compound; symmetry; case; functional; remark; result; observed
trigonal Mo₂SSe₂Te; #156; +1.6% biaxial (0001) strain at constant perpendicular cell length; MACE-MPA-0+D3(BJ) (machine-learned potential); without LO-TO splitting; highest Γ-point phonon frequency 398 cm⁻¹; -
monoclinic ReMoS₄; #8; -; PBE+D3(BJ); -; heat of formation -0.71 eV/atom; -
WSSe; -; isolated sheet, under an in-plane biaxial strain of +0.75%; Stillinger-Weber (force field); without LO-TO splitting; highest Γ-point phonon frequency 483 cm⁻¹; -
orthorhombic TiHfGe₂O₈; #71; -; PET-OMAD-S (machine-learned potential); without LO-TO splitting; highest Γ-point phonon frequency 808 cm⁻¹; -
tetragonal AlScBi₂O₆; #123; at a pressure of 8 GPa; TPSS; doubtful; hole effective mass (harmonic mean over directions) 1.383 m₀; -
Zn2SSe; P3m1; +0.75% biaxial strain in the (0001) plane; HSE06@PBE; -; theoretical bandgap 2.55 eV; -
Zn4HgS5; I-4m2; -; GGA-PBE; -; heat of formation -0.66 eV/atom; -
YbCrMnBi2; P3m1; +2% biaxial strain in the (0001) plane; GGA-PBE; 4f moments left out; net magnetic moment μ 0.10 μ_B/atom; -
monoclinic Sn₂Si₃Ge₅; #5; -; GGA-PBEsol; -; heat of formation 0.04 eV/atom; -
hexagonal Ba₃SSe₂; #187; -; r²SCAN+D4; -; CBM effective mass 0.64 m₀; -
orthorhombic NiMn; #38; uniaxially strained by +1% along [010]; LDA; -; net magnetic moment μ 0.00 μ_B/atom; -
BaSrTi2O6; P4/mmm; -; HSEsol; -; theoretical bandgap 3.22 eV; Ba0.5Sr0.5TiO3 (alloy, Pm-3m): optical gap = 3.05 eV (film, spin-coated at 5500 rpm on Si, annealed at 850 C, Tauc plot from reflectance)
monoclinic GePb₃C₃Sn; #6; -; GGA-PBEsol; -; "shortest center-to-vertex distance in the Pb coordination polyhedron 2.259 Å; distance from lead to the furthest atom in its first coordination sphere 2.581 Å"; -
orthorhombic AlGa₂SbAs₂; #44; -; GGA-PBE; -; heat of formation -0.28 eV/atom; -
cubic CoOs; #221; -; GGA-PBEsol; -; "density of states within about 0.2 eV of the Fermi energy 1.668 states/eV per atom; mean Fermi velocity ⟨vF⟩ 3.017 10⁵ m/s; degree of spin polarisation around EF -63.43 %; largest local magnetic moment (spin contribution) 1.196 μ_B"; -
monoclinic Ni₂PtIrSi₄; #6; uniaxially strained by +0.5% along [001]; r²SCAN; -; volume per atom 13.4 Å3/atom; -
monoclinic GeSi₃O₈; #5; -; SevenNet-l3i5 (machine-learned potential); -; volume per atom 15.4 Å3/atom; -
trigonal Ga₅InP₃As₃; #156; at a pressure of 4.5 GPa; GGA-PBE; -; "lattice parameter a 3.952 Å; c 19.41 Å; density 4.941 g/cm³; average distance from each atom to its closest neighbor 2.386 Å"; -
CoAl3; P4/mmm; +0.8% biaxial strain in the (001) plane; r²SCAN; -; "density of states within about 0.2 eV of the Fermi energy 0.416 states/eV per atom; mean Fermi velocity ⟨vF⟩ 6.043 10⁵ m/s; ΔE vs. the undeformed cell 1.268 meV/atom; mean in-plane stress (negative in compression) 1.859 GPa"; -
orthorhombic Na₂GeO₃; #36; (001) in-plane biaxial strain of +1.5%; r²SCAN; -; theoretical bandgap 3.69 eV; -
chalcopyrite MgSiP₂; -; uniaxially strained by -1.6% along [001]; GGA-PBE; -; volume per atom 21.1 Å3/atom; unstrained MgSiP2 (I-42d): volume = 20.65 Å³/atom (diffraction)
monoclinic AlScInN₃; #4; -; GGA-PBEsol; -; "density 4.814 g/cm³; average distance from each atom to its closest neighbor 1.971 Å; lattice parameter a 5.873 Å; b-axis lattice constant 5.273 Å; c 5.875 Å; cell angle beta (conventional cell) 119.8 degrees"; -
trigonal CaSr₂O₃; #164; (0001) in-plane biaxial strain of -2.4%; GGA-PBE; -; static relative permittivity 17.4; -
orthorhombic NiAuPtFe; #47; -; SevenNet-0 (machine-learned potential); not the ground state; lowest q = 0 optical phonon frequency ν_opt (minus sign if imaginary) 49.22 cm⁻¹; -